Computed values

r2SCAN meta-GGA run on CrIr5(010) (space group Cmmm), 22.7 Å thick finished: calculated band gap = 0.0 eV
r2SCAN meta-GGA run on spinel NiRh2S4 finished: calculated band gap = 0.0 eV
HSE06 hybrid DFT run on YPdNiIn, (110) film, thickness ≈ 9 Å, Pb substituted for the outermost In finished: calculated band gap = 0.0 eV
HSE06 hybrid DFT run on GdIr2Si2(100) (space group I4/mmm), 8.1 Å thick (remark: not the ground state) finished: calculated band gap = 0.0 eV
rev-vdW-DF2 run on MoIr2Al(110) (space group P4/mmm), 8.0 Å thick finished: calculated band gap = 0.0 eV
HSE06+D3(BJ) run on CrTe2I (space group C2/m), sheet, 1 layer finished: calculated band gap = 1.4 eV
HISS run on Sc4ZrRu5(110) (space group P4/mmm), 9.0 Å thick finished: calculated band gap = 0.0 eV
r2SCAN meta-GGA run on M'-type YbTaO4 (remark: doubtful: two programs disagree under PBEsol; 4f levels left out) finished: calculated band gap = 4.6 eV
DFT-LDA run on Cr2B, (010) film, about 7 Å thick finished: calculated band gap = 0.0 eV
HSE06 hybrid DFT run on β-PtO2(110), 6.4 Å thick finished: calculated band gap = 0.7 eV; vs measured: PtO2 (P-3m1): band gap = 1.8 eV (nanostructure, quoted from Jin et al.)
HSE06 hybrid DFT run on Zr3Zn2O(001) (space group P4_132), 5.4 Å thick finished: calculated band gap = 0.0 eV
HSE06 hybrid DFT run on Fe4Pt5Ni(110) (space group P4/mmm), 7.6 Å thick finished: calculated band gap = 0.0 eV